First-principles data

* tetragonal RhIn₄(001) surface (P4/mmm, tetragonal), 17.9 Å thin film: PBEsol surface energy 0.63 J m⁻²
* BaIr2Sn2 (Fddd), (010) surface, 5.8 Å film: r2SCAN surface energy 1.02 J m⁻²
* monoclinic K₂NaBP₂ (C2/m, monoclinic), neutral Na monovacancy (V_Na), 36 atoms per supercell: r2SCAN (remark: doubtful) total spin moment m_s of the cell 0.259 μ_B, maximum local spin moment 0.029 μ_B
* trigonal MnHfSb₂(101̄0) surface (P3̄m1, trigonal), 6.9 Å thin film: HSE06 magnetization M 1.06 μB per atom
* orthorhombic SrCaZnP₂ (Cmc2₁, orthorhombic): SCAN+rVV10 electron effective mass 0.34 m0
* rhombohedral Co₃PdNi(112̄0) surface (R3m, rhombohedral), 7.6 Å thin film: HSE06 (remark: doubtful: the run may have ended in a false, metastable or unconverged electronic or spin state) WF 4.33 eV
* rhombohedral NaLa₂FeO₆ (R3̄, rhombohedral), Zr at the La position (Zr_La), substituted fraction x = 1/6: r2SCAN (remark: doubtful: the run may have ended in a false, metastable or unconverged electronic or spin state) maximum local spin moment 2.422 μ_B
* orthorhombic Nb₅Ni (Cmmm, orthorhombic): PBEsol electronic DOS in a window of about ±0.2 eV centered on the Fermi energy 0.990 states/eV per atom, shear modulus (VRH average) 58.40 GPa, Hill-averaged Young's modulus 158.8 GPa, Voigt-Reuss-Hill Poisson ratio ν_VRH 0.360, speed of sound (longitudinal, polycrystalline) 5.488 km/s, polycrystalline shear wave velocity 2.567 km/s
* tetragonal TiAu₂ (I4/mmm, tetragonal), Ta at the Ti position (Ta_Ti), substituted fraction x = 1/9: rMS-RPBEl (remark: doubtful: it includes the strain energy of another functional's geometry) ΔE_sub 1.35 eV
* orthorhombic cadmium(II) sulfide(010) surface (Pmmn, orthorhombic), 19.1 Å thin film: TASK calculated band-gap energy 2.85 eV [experimental value: bulk CdS (hexagonal, P63mc): band gap = 2.42 eV]
* MgRuO4 (P2/c), (001) surface, 5.0 Å film: optB86b-vdW electronic DOS in a window of about ±0.2 eV centered on the Fermi energy 0.616 states/eV per atom
* hexagonal HfMoN₂ (P6̄m2, hexagonal), neutral antisite Mo on the N sublattice (Mo_N) (next to 2 Hf and 3 Mo), pure-element reservoirs, 32-atom supercell: PBEsol ΔE_f 5.82 eV
* hexagonal MnCu₄In(101̄0) surface (P6₃mc, hexagonal), 4.2 Å thin film: HSE12 (remark: doubtful: it includes the strain energy of another functional's geometry) surface energy 1.25 J m⁻²
* CsHIF7 (P-1), (010) surface, 15.5 Å film: HSE06 ionization potential 9.12 eV
* cubic TiIrZn₂ (F4̄3m, cubic): HSE06 electronic DOS in a window of about ±0.4 eV centered on the Fermi energy 0.536 states/eV per atom
* orthorhombic Pb₂SnSSe₂(100) surface (Imm2, orthorhombic), 8.5 Å thin film: PBEsol surface energy 0.32 J m⁻²
* tetragonal ordered Rb₀.₈K₀.₂F(100) surface (I4/mmm, tetragonal), 5.9 Å thin film: HSE06 calculated band-gap energy 5.73 eV
* rhombohedral Mg₂FeCo₃ (R3̄m, rhombohedral): PBEsol electronic DOS in a window of about ±0.4 eV centered on the Fermi energy 1.087 states/eV per atom, spin polarization P close to the Fermi level -41.55 %, maximum local spin moment 2.202 μ_B
* Ba2AlTaO6 (Fm-3m), W substituting for Ta, 1 in 4: TASK calculated largest gap near E_F 3.396 eV, calculated energy of the lowest unoccupied state relative to the highest occupied state 0.000 eV
* alpha-elemental tin: HSE06 calculated band-gap energy 0.00 eV [experimental value: band gap = 0 eV (at an unstated temperature)]
* monoclinic ScCu₄Ga₃O₈ (P2/m, monoclinic), Cd at the Ga position (Cd_Ga) (site 3 of 3), substituted fraction x = 1/6: PET-OMat-S (machine-learned potential) ΔE_sub 2.59 eV
* rhombohedral magnesium orthovanadate (R3̄m, rhombohedral): HSE06 mean atomic volume 10.9 Å³/atom
* monoclinic Ta₉MoNb₂C₆ (Cm, monoclinic), closely spaced dopants: HISS (remark: doubtful: it includes the strain energy of another functional's geometry) pair interaction energy E_int (negative values indicate attraction) 0.085 eV
* cubic Rb₂LaOsO₆ (Fm3̄m, cubic): BEEF-vdW electronic DOS in a window of about ±0.4 eV centered on the Fermi energy 0.520 states/eV per atom